Na2AlF5 (Immm), on the lattice of Ag2AlF5 by PBEsol → B_0 41 GPa
Ti4CrC2N3 (R3m) by r²SCAN-L → DOS near E_F (about ±0.2 eV) 0.242 states/eV per atom, spin polarization near the Fermi level -25.70 %, maximum site-projected spin moment 2.368 μB
ReTe2Cl12 (P-1), +2.4% strain applied along the [001] axis by rev-vdW-DF2 → average volume per atom 27 Å³ per atom; vs measured: unstrained ReTe2Cl12 (R-3): volume 28.20 Å³/atom (diffraction)
Be2HgZn2Se5 (R3m) by PBEsol → average electron effective mass 0.11 m_e
SrPdCl6 (R-3m) by r²SCAN+D3(BJ) → heat of formation -1.4 eV per atom
C12H14N2O2Se4 (P2_1/c) by rVV10 (remark: without LO-TO splitting) → highest optical phonon frequency at Γ 3031 cm⁻¹
hafnium disulphide (HfS2) (P4_2/nmc) by PBEsol+SOC → average volume per atom 20 Å³ per atom
Mg6Si2NF (Fm-3m), -1.6% biaxial strain in the (111) plane by SG4 → strain-induced change in total energy 4.125 meV per atom, avg. in-plane stress (+ = tension) -2.654 GPa